compound; space group; system; theory; remark; result; observed
wurtzite InAs; P63mc; -; GFN1-xTB (tight binding); -; "G_Hill 14.67 GPa; Hill-averaged Young's modulus 40.29 GPa; C11 73.54 GPa; C12 44.45 GPa; C13 37.85 GPa; C33 90.84 GPa"; InAs (F-43m): shear modulus = 28 GPa, Young's modulus = 74 GPa
Mo₃ReS₄Se₄; Pm; biaxial ε∥ = -2.4%, (001) plane; PBE+D3(BJ); -; cell volume per atom 18 Å³/atom; -
ordered Sc₀.₆In₀.₄N; R3̄m; [0001] axis strained uniaxially by -2%; DFT (PBEsol); -; cell volume per atom 12 Å³/atom; -
Ca₂HfNbO₆; P4/mmm; -; DFT (PBEsol); -; E_form -3.1 eV/atom; -
TiBiFe₂O₆; R3; -; CHGNet 0.3.0 (machine-learned potential); -; "G_Hill 34.70 GPa; Hill-averaged Young's modulus 94.30 GPa; C11 187.5 GPa; C12 108.7 GPa; C13 78.78 GPa; C33 128.0 GPa"; -
Zr₂TlC MAX phase; -; biaxial ε∥ = +3%, (112̄0) plane; PET-OMAD-S (machine-learned potential); -; cell volume per atom 19 Å³/atom; -
CeOSe; F4̄3m; in the unit cell of CeOS; AM05; -; theoretical VBM–CBM gap 1.2 eV; -
orthorhombic CrVO4; Cmcm; +1.6% biaxial strain in the (010) plane; DFT (PBEsol); not the ground state; "maximum distance from O to its first-shell neighbors 2.000 Å; out-of-plane strain ε⊥ for the (010) orientation -1.615 %"; -
ScN; Fm3̄m; in the unit cell of TiN; SevenNet-l3i5 (machine-learned potential); -; "polycrystalline longitudinal elastic wave velocity vl 11.79 km s⁻¹; shear sound speed (polycrystalline) 6.487 km s⁻¹; Debye temperature from elastic constants 1013 K"; unstrained ScN (Fm-3m): Debye temperature = 721 K
BaSrTi₂O₆; Amm2; biaxial ε∥ = +1%, (001) plane; DFT (PBEsol); doubtful; lowest zone-center optical phonon frequency (negative if imaginary) -136.9 1/cm; -
Co4GeSi3; R3; -1% biaxial strain in the (0001) plane; r2SCAN meta-GGA; -; out-of-plane strain ε⊥ for the (0001) orientation 0.797 %; -
RbFeF₄; P4/mmm; biaxial ε∥ = +2%, (001) plane; r2SCAN meta-GGA; -; cell volume per atom 17 Å³/atom; unstrained RbFeF4 (Pbcm): volume = 15.30 Å³/atom (diffraction)